First-principles data

With PET-MAD-S 1.6 (machine-learned potential), we obtain for γ-TiCu (at 3 GPa) (remark: without LO-TO splitting) a highest zone-center phonon frequency of 313 cm-1.
Calculations on dipalladium silicide (P6₃/mmc) with AM05 yield a volume of 13.7 Å³/atom. In the lab, Pd2Si (P-62m) shows a volume of 13.94 Å³/atom (diffraction).
With DFT-PBE, we obtain for cadmium(II) telluride (P6₃/mmc) a mean Fermi velocity of 4.484 10⁵ m/s and an energy relative to the zinc blende structure of 203.2 meV/atom.
With PBE0, we obtain for HfSi₂O₆ (C222) a theoretical smallest direct gap of 7.676 eV.
Calculations on ZrNiSi₂ (Pmn2₁) with DFT (LDA) yield a volume of 13.7 Å³/atom.
Calculations on LaScInN3 (Imm2) with DFT-PBEsol yield a density of 6.530 g/cm³, a mean distance to the nearest neighbour of 2.233 Å, a lattice constant a of 3.493 Å, a lattice constant b of 4.544 Å and a mean distance from the La site to its 6 nearest neighbours of 2.521 Å.
With PW91, we obtain for Cs₂SrSiO₄ (P-3m1) a theoretical band gap of 0.00 eV.
Calculations on A-type yttrium sesquioxide with PW91 yield a theoretical band gap of 4.17 eV. In experiments on Y2O3 (bixbyite, Ia-3), the band gap is 5.5 eV.
With MACE-MPA-0+D3(BJ) (machine-learned potential), we obtain for YSc₂N₃ (C2/m) (+0.5% biaxial strain in the (001) plane) a lowest optical phonon at the zone centre (negative if imaginary) of 171.3 cm⁻¹.
With DFT-PBEsol, we obtain for PbHgZn₃S₅ (R3m) a mean electron effective mass of 0.61 m_e.
With DFT-PBEsol, we obtain for MgLaLuO₄ (I4mm) (at 6 GPa) a volume of 12.0 Å³/atom.
Calculations on Ga₃Pb₂S₂ (R-3m) with DFT-PBEsol yield a density of states within about 0.2 eV of the Fermi level of 0.558 states/eV per atom.
Calculations on zinc-blende indium monoarsenide (+2% uniaxial strain along [111], other dimensions held) with DFT-PBEsol yield a theoretical band gap of 0.00 eV. Measurements on unstrained InAs (F-43m) find a band gap of 0.36 eV.
Calculations on alpha-silver orthovanadate (-1.5% biaxial strain in the (001) plane) with DFT-HSE06 yield a theoretical smallest direct gap of 2.480 eV.
Calculations on Ge2HfTiO6 (P4/mmm) with DFT-PBEsol yield a theoretical smallest direct gap of 1.644 eV.
With DFT-PBE, we obtain for HfVS₄ (P-4m2) a net magnetic moment of 0.17 μB/atom.
Calculations on ordered SnS₁.₆Se₀.₄ (P-3m1) (P-3m1 order with 20% unlike pairs) with DFT (LDA) yield a volume of 22.4 Å³/atom.
With DFT-PBEsol, we obtain for TeSe (P4/mmm) (-0.75% uniaxial strain along [110]) a lowest optical phonon at the zone centre (negative if imaginary) of 88.79 cm⁻¹.
Calculations on Ba₃Co₂MoO₉ (P6₃/mmc) with PBE+U yield a formation energy of -2.37 eV/atom.
Calculations on GaBP2 (P-4m2) (at 20 GPa) with DFT-PBEsol yield a lattice constant a of 3.309 Å, a lattice constant c of 4.952 Å, a density of 4.363 g/cm³, a mean distance to the nearest neighbour of 2.009 Å, a shortest distance from Ga to its first shell of neighbours of 2.203 Å and a longest distance from Ga to its first shell of neighbours of 2.203 Å.
With DFT-PBEsol, we obtain for Fe2CoPd (P4/mmm) (on the lattice of Fe2CoNi) a mean distance to the nearest neighbour of 2.418 Å and a mean distance from the Pd site to its 12 nearest neighbours of 2.550 Å.
With DFT (LDA), we obtain for Mg2Ni (I4/mcm) (remark: without LO-TO splitting) a highest zone-center phonon frequency of 301 cm-1.
With PW91, we obtain for diplatinum silicide (P-62m) (+2.4% biaxial strain in the (0001) plane, other dimensions held) a density of states within about 0.2 eV of the Fermi level of 0.196 states/eV per atom, an energy relative to the unstrained cell of 19.20 meV/atom and a mean in-plane stress, positive in tension of 8.090 GPa.
With PET-OMat-S (machine-learned potential), we obtain for ordered Ge₀.₂₅Si₀.₇₅C (P3m1) (on the lattice of PbSi3C4) an elastic constant C44 of 128.0 GPa.